DFT results

Within r2SCAN, a Ti atom occupying a Nb lattice site in Nb₂CN (space group R3̄m, rhombohedral) (x_Ti = 12.5%) is found to have a unit cell dimension a of 3.134 Å, a unit-cell edge length c of 15.41 Å, an average of the 6 shortest interatomic distances from the doping site of 2.186 Å and a ΔV/V (per-atom volumes) of -1.380 %. Within vdW-DF-C09, the ordered TlCl₀.₅Br₀.₅ (112̄0) surface (space group R3̄m, rhombohedral) (slab thickness = 6.8 Å) is found to have a surface energy σ of 0.3 J/m2. the ordered Mg₀.₈Zn₀.₂S (100) surface (space group C2/m, monoclinic) (slab thickness = 21.2 Å) was studied in r2SCAN, where its valence band maximum below the vacuum level equals 5.2 eV. Within AM05, the SnSi₂Ge₃ (010) surface (space group Imm2, orthorhombic) (6.1 Å film with H-terminated surfaces) is found to have an electron affinity (EA) of 3.0 eV. Within r2SCAN, the neutral Al vacancy (site 2 of 2) in ordered In₀.₂Al₀.₈N (space group R3̄m, rhombohedral) (cell size N_atoms = 40) is found to have a computed largest spacing between adjacent energy levels near the Fermi level of 2.969 eV and a computed energy gap between occupied and unoccupied states of 0.000 eV. Experiment gives In0.2Al0.8N (alloy, P63mc) a band gap of 4.44 eV (film, in the basal plane, 300 K, spectroscopic ellipsometry). Within PBE, the ordered AlP₀.₅As₀.₅ (112̄0) surface (space group P3m1, trigonal) (slab thickness = 11.8 Å) is found to have an electron affinity (EA) of 3.9 eV. CuPt-type In₀.₅Al₀.₅P was studied in MACE-MPA-0+D3(BJ) (machine-learned potential), where its V/N equals 23 Å3/atom. Within PBE, Sc2In3GaN6 (space group P4mm) is found to have a unit cell dimension a of 3.244 Å and a unit-cell edge length c of 13.73 Å. TiO₂ (space group I4/mmm, tetragonal) was studied in MACE-MPA-0 (machine-learned potential), where its V/N equals 12 Å3/atom. When TiO2 (P42/mnm) is measured, the volume is 10.38 Å³/atom (diffraction). Ti₃ZrS₆O₂ (space group Amm2, orthorhombic) was studied in r2SCAN+rVV10 (remark: doubtful), where its m_e* equals 0.37 m_0. Within BLYP, the TiGeO₄ (010) surface (space group Cmmm, orthorhombic) (slab thickness = 9.8 Å) is found to have a valence band maximum below the vacuum level of 7.1 eV. Within r2SCAN, InScGeSiO₇ (space group P1, triclinic) (remark: doubtful: it includes the strain energy of another functional's geometry) is found to have a mixing enthalpy with respect to Cm In₂GeSiO₇ and Cm Sc₂GeSiO₇ of 2.124 meV per atom. Within r2SCAN, the GaLiTe₂ (112̄0) surface (space group R3m, rhombohedral) (slab thickness = 15.4 Å) (remark: doubtful: it includes the strain energy of another functional's geometry) is found to have a surface energy σ of 0.2 J/m2. Within PBE, a slab model of the (010) surface of ordered Hf₀.₅Ti₀.₅Si (~10 Å thick, indexed on the ordered crystal's axes, outermost Hf replaced by Zr) is found to have an E_vac − E_F of 3.7 eV. NbTiBa₂O₆ (space group P4/mmm, tetragonal) was studied in PBE, where its density of states within about 0.4 eV of the Fermi energy equals 0.217 states/eV per atom. rhombohedral FeBiO₃ was studied in PBE (remark: not the ground state), where its unit cell dimension a equals 5.570 Å, its unit-cell edge length c equals 13.89 Å, its mass density equals 8.352 g cm⁻³, its mean nearest-neighbor separation equals 2.057 Å and its average nearest-neighbor distance around Bi (CN = 6) equals 2.417 Å. As measured, it has a = 5.579, c = 13.872 Å (rhombohedral, ceramic, traces of Bi2Fe4O9, XRD Rietveld refinement) and a density of 8.4 g/cm³. Within HSE06@PBE, the wurtzite AlSb (112̄0) surface (slab thickness = 8.7 Å) is found to have a valence band maximum below the vacuum level of 5.3 eV. Experiment gives AlSb (phase not stated) an ionisation energy of 5.22 eV (photothreshold). Within PBEsol, the PbInTe₂ (110) surface (space group P4/mmm, tetragonal) (slab thickness = 9.5 Å) is found to have an E_vac − E_F of 4.4 eV. the corundum-type Ga₂O₃ (0001) surface (slab thickness = 9.1 Å) was studied in PBE, where its mean nearest-neighbor separation equals 1.900 Å, its slab thickness between the outermost nuclei equals 6.977 Å and its shortest interatomic distance equals 1.798 Å. The (100) surface of CsVAs2Te7 (space group C2) (15.9 Å film) was studied in AM05 (remark: doubtful: it includes the strain energy of another functional's geometry), where its surface energy σ equals 0.1 J/m2. An Al atom occupying a Pb lattice site in a sheet of PbSb₂Te₄ (substituted fraction x = 1/4) was studied in PBEsol (remark: doubtful: the moment doesn't fit the electron count, so bands are partly filled on this k-mesh), where its net μ_spin per cell equals 0.778 Bohr magnetons and its largest single-site spin moment (m_max) equals 0.091 Bohr magnetons. Within PBEsol, a neutral Al interstitial in ordered Ga₀.₅Al₀.₅N (space group Cm, monoclinic) (cell size N_atoms = 36) is found to have a max. displacement of host atoms of 1.124 Å. The neutral Si vacancy (site 6 of 6) in SnSi₁₁ (space group P4̄m2, tetragonal) (Sn-rich limit, 24-atom supercell) was studied in PW91 (remark: doubtful: it includes the strain energy of another functional's geometry), where its defect formation enthalpy ΔH_f equals 3.1 eV. Within PBE, the PtRu₃ (111) surface (space group Pm3̄m, cubic) (slab thickness = 6.6 Å) is found to have a density of states within about 0.2 eV of the Fermi energy of 1.174 states/eV per atom. Within PBE, the (010) surface of příbramite (CuSbSe2) (space group Pnma) (8.1 Å film) is found to have a mean nearest-neighbor separation of 2.439 Å, a slab thickness between the outermost nuclei of 6.831 Å and a shortest interatomic distance of 2.372 Å. A 2D form of Zr₂HfSeS₅ was studied in PBEsol (remark: doubtful: the cell and its end members may not have kept one structure), where its E_mix (reference: Hf₃SeS₅ and Zr₃SeS₅ sheets of the same type) equals 0.397 meV per atom. Within PBE, the (100) face of low cristobalite (SiO₂) (slab thickness = 10.2 Å) is found to have an electron affinity (EA) of 4.8 eV. Experimentally, SiO2 (phase not stated) has an electron affinity of 0.9 eV. Within PET-OMat-S (machine-learned potential), the (10-10) surface of hcp Pd (space group P63/mmc) (14.4 Å film) is found to have a surface energy σ of 1.3 J/m2. In the lab, Pd (fcc, Fm-3m) shows a mean surface energy of 2.1 J/m². Within PBEsol, an In atom occupying a Si lattice site (site 1 of 2) in TaSiC₂ (space group P3m1, trigonal) (substituted fraction x = 1/8) is found to have a density of states within about 0.4 eV of the Fermi energy of 0.206 states/eV per atom. Within PBE, the omega-phase Ti (112̄0) surface (slab thickness = 6.9 Å) is found to have an E_vac − E_F of 4.3 eV. When Ti (P63/mmc) is measured, the work function is 4.33 eV (approximate). A slab model of the (110) surface of InSb (t ≈ 9 Å, outermost Sb atoms replaced with As) was studied in PBE, where its computed direct band gap equals 0.571 eV. Within PBEsol, the neutral C vacancy in anti-CdI2-type Ta₂C (-1.5% biaxial (0001) strain, 27-atom supercell, C-rich conditions) is found to have a defect formation enthalpy ΔH_f of 3.0 eV.